First-principles data

When AsNaSe2 (Pc) is measured, the volume is 25.47 Å³/atom (100 K, diffraction). Within r2SCAN meta-GGA, AsNaSe2 in R-3m is found to have a volume of 23.0 Å³ per atom.